Simulation summary

We ran r²SCAN+D3(BJ)+SOC on Sc2GeSe [No. 166] and found that its electronic DOS in a window of about ±0.2 eV centered on the Fermi energy is 0.165 states/eV per atom and its mean Fermi speed is 5.664 10⁵ m/s. When Zr2N2O [No. 139] (+1.6% biaxial strain in the (001) plane) is calculated with DFT-r2SCAN, the cell parameter a is 4.078 Å, the c-axis length is 10.90 Å, the volumetric mass density is 4.149 g cm⁻³, the average nearest-neighbor distance is 2.047 Å, the shortest Zr–neighbor distance in the first coordination shell is 1.960 Å and the maximum distance from Zr to its first-shell neighbors is 2.178 Å. We ran PET-OMat-S (machine-learned potential) on Ta4Ni3 [P6/mmm] (remark: without LO-TO splitting) and found that its maximum zone-center phonon frequency (no LO-TO splitting) is 330 1/cm. We ran DFT-HSE06 on CdB2PbO6 [No. 148] and found that its computed lowest direct bandgap is 3.402 eV. We ran PBEsol+DMFT on CrP [No. 63] and found that its maximum long-time d-shell magnetic moment in the paramagnetic phase is 0.330 Bohr magnetons, its max. instantaneous d moment is 1.909 Bohr magnetons and its m*/m_band is 1.336. We ran DFT-PBEsol on HfFe5 [No. 216] and found that its formation energy from the elements is -0.2 eV atom⁻¹. When ordered Sc0.25Ga0.25Al0.5N [No. 65] (+2.4% uniaxial strain along [100], other dimensions held) is calculated with DFT-HSE06, the computed VBM–CBM gap is 3.3 eV. We ran DFT-PBEsol on Pb2In2O5 [No. 123] and found that its volume per atom is 15 Å³/atom. We ran DFT-PBEsol on YVO4 [I41/amd] and found that its orientation-averaged phonon thermal conductivity at room temperature is 8.569 W/mK, its 300 K lattice thermal conductivity (LTC) transverse to the c axis is 7.538 W/mK, its κL along the c axis at room temperature is 10.63 W/mK and its Tr(κL)/3 at room temperature with zero isotopic mass variance is 8.577 W/mK. In experiments on it, the thermal conductivity is 9.5 W/(m K) (single crystal, along c, undoped, approximate literature average) and the thermal conductivity is 8.9 W/(m K) (in the basal plane, 295 K, quasi-one-dimensional flash method). When ZnCd2 [No. 225] (on the lattice of ZnSn2) is calculated with DFT-r2SCAN (remark: doubtful), the electronic DOS in a window of about ±0.2 eV centered on the Fermi energy is 0.380 states/eV per atom and the mean Fermi speed is 12.14 10⁵ m/s. We ran GW (G0W0 from PBEsol) on fluorite-type FeSi2 (+3.6% biaxial strain in the (001) plane) and found that its electronic DOS in a window of about ±0.2 eV centered on the Fermi energy is 0.936 states/eV per atom and its mean Fermi speed is 3.846 10⁵ m/s. We ran sX-LDA on Ba2GaO3Cl [P4/nmm] and found that its computed lowest direct bandgap is 3.553 eV.